Compound, Space group, System, Method, Remark, Result, experiment
WZrLi₂O₆, R3, -, DFT (PBEsol), -, calculated smallest direct gap 3.077 eV, -
beta-molybdenum disilicide, -, -, PBE+D2, -, volume 13.2 Å³ per atom, MoSi2 (I4/mmm): volume 13.42 Å³/atom (diffraction)
NbGaC₂, P3m1, -, revPBE, -, density of states within about 0.4 eV of the Fermi level 0.293 states/eV per atom, -
ordered Hf₀.₂₅Ti₀.₇₅Si, Pm, "+2.4% uniaxial strain along [001], other dimensions held", MACE-MPA-0 (machine-learned potential), -, "energy relative to the unstrained cell 5.676 meV/atom; uniaxial stress, positive in tension 4.862 GPa", -
C11b tungsten disilicide, -, -1.5% biaxial strain in the (100) plane, DFT (PBEsol), without LO-TO splitting, top optical phonon 474 cm⁻¹, "WSi2 (I4/mmm): highest zone-centre phonon 450 cm⁻¹ (film, Raman scattering)"
Ga₂Al₂P₃As, Pm, at 2 GPa, DFT (PBEsol), -, volume 20.4 Å³ per atom, -
zirconium tetrabromide, P2/c, -, HSE06@PBE, -, calculated band gap 4.17 eV, -
bismuth niobate, Cmmm, -, SevenNet-l3i5 (machine-learned potential), -, shear modulus (Hill average) 53.26 GPa; Young's modulus (Hill average) 142.0 GPa; Poisson's ratio (Hill average) 0.333; longitudinal speed of sound in a polycrystal 5.532 km/s; transverse speed of sound in a polycrystal 2.770 km/s; elastic Debye temperature 378.6 K, -
PbCoH₃, Cmcm, at 1 GPa, rVV10, -, volume 11.4 Å³ per atom, -
CdHg2Te3, P3m1, -, HSE03, -, calculated band gap 0.00 eV, -
Ti2TaNbRu4, P4/mmm, +2% uniaxial strain along [110], r2SCAN meta-GGA, -, volume 15.2 Å³ per atom, -
Ta2Nb3P5, Immm, -, MACE-MPA-0 (machine-learned potential), -, energy of formation -0.56 eV per atom, -
Pb₂Ru₃La, P6/mmm, at 3 GPa, DFT (PBEsol), -, volume 20.1 Å³ per atom, -
manganese metastannate, R3c, -, PET-OMat-S (machine-learned potential), -, volume 12.3 Å³ per atom, MnSnO3 (R-3): volume 12.02 Å³/atom (diffraction)
ordered Cs₀.₂Na₀.₈, Immm, -, r2SCAN meta-GGA, without LO-TO splitting, top optical phonon 112 cm⁻¹, -
Hf₂GeO₆, Immm, -, DFT (PBEsol), without LO-TO splitting, top optical phonon 667 cm⁻¹, -
BaCO3, P63/mmc, -, HSE06@PBE, -, calculated band gap 5.84 eV, -
InAlN2, P3m1, -, PBE+D3, -, calculated band gap 1.05 eV, "Al0.5In0.5N (alloy, wurtzite, P63mc): optical gap 2.56 eV (film, sputtered on sapphire, degenerate n-type 10^20-10^21 cm-3, Burstein-Moss shifted)"
lithium metaborate, P2₁/c, at 6 GPa, DFT (PBEsol), -, static permittivity 6.3, -
α-cadmium sulfate, -, +3% biaxial strain in the (001) plane, AM05, -, "energy relative to the unstrained cell 8.319 meV/atom; mean in-plane stress, positive in tension 3.481 GPa", -
Cs2Ge2Br3I3, Pmmm, at 1.5 GPa, MACE-MPA-0 (machine-learned potential), -, volume 37.4 Å³ per atom, -
Mo₃TaS₆Se₂, Pm, +1% biaxial strain in the (001) plane, PBE+D3(BJ), doubtful, density of states within about 0.4 eV of the Fermi level 0.249 states/eV per atom, -
Cd₃SSe₂, P3m1, -, Stillinger-Weber (force field), -, volume 26.7 Å³ per atom, -
NaLaSi4, Pmmm, -, DFT (PBE), -, density of states within about 0.2 eV of the Fermi level 0.505 states/eV per atom, -